Task: estimate the r²SCAN result for Ca2AlSbO6 (P21/c).
Answer: volume 11 Å³/atom

Q: What does r²SCAN give for intermetallic Co2FeGa (Fm-3m)?
A: The volume is 11 Å³/atom.
Measurements on Co2FeGa (Fm-3m) find a volume of 11.80 Å³/atom (diffraction).

Task: estimate the r²SCAN result for ZnPt3O6 (Cmmm).
Answer: volume 11 Å³/atom

Q: What does r²SCAN give for Ca3SbH(BH4)2 (P21) (no spin)?
A: The volume is 13 Å³/atom.

Task: estimate the r²SCAN result for Mo2Sb3BO12 (C2/c).
Answer: volume 13 Å³/atom

Q: What does r²SCAN+rVV10 give for CsSnBiAs2 (cesium tin bismuth arsenide) (P3m1)?
A: The volume is 32 Å³/atom.

Task: estimate the r²SCAN result for LiTcO4 (lithium technetium oxide) (Cmcm).
Answer: volume 13 Å³/atom

Task: estimate the r²SCAN result for TaTc2Ge (tantalum technetium germanide) (Fm-3m).
Answer: volume 15 Å³/atom